Within HSEsol, the (111) surface of ceria (CeO2) (6.3 Å thick film) is found to have a calculated minimum vertical band gap of 3.442 eV. Measurements on bulk CeO2 (cubic fluorite, Fm-3m) find a smallest direct gap of 3.27 eV (powder, UV-vis absorption).

A neutral Cu vacancy (V_{Cu}) in Al4CuTi (I-4m2) (24-atom supercell, referenced to the pure elements) was studied in LDA, where its defect formation enthalpy ΔH_f equals 1.13 eV.

Within PBE, the (100) surface of MnP-type PtGe (8.7 Å thick film) is found to have a DOS near E_F (about ±0.2 eV) of 0.452 states/eV per atom.

Within PBEsol, the (001) surface of Zn2Cu5 (C2/m) (5.8 Å thick film) is found to have a ⟨d_NN⟩ of 2.449 Å, a film thickness t from the outermost nuclear positions of 4.802 Å and a shortest interatomic distance d_min of 2.435 Å.

The (11-20) surface of Al3ZnC3 (R3m) (5.1 Å thick film) was studied in PBEsol, where its WF equals 4.24 eV.

Within PET-OMat-S (machine-learned potential), Pb6S5Se (C2/m) is found to have a lowest zone-center optical phonon frequency (negative if imaginary) of 25.69 cm^-1.

Within r2SCAN, BiSb3S3Te3 (Cm) is found to have a calculated minimum vertical band gap of 0.254 eV.

The (11-20) surface of MoWC (P3m1) (4.5 Å thick film) was studied in PBEsol, where its DOS near E_F (about ±0.2 eV) equals 0.929 states/eV per atom.